Within r2SCAN, BiNbO4 (Cmc21) (remark: without LO-TO splitting) is found to have a highest-frequency Γ mode without LO–TO splitting of 876 cm⁻¹. When BiNbO4 (Pnna) is measured, the highest zone-centre phonon is 894 cm⁻¹ (powder, Raman scattering at room temperature).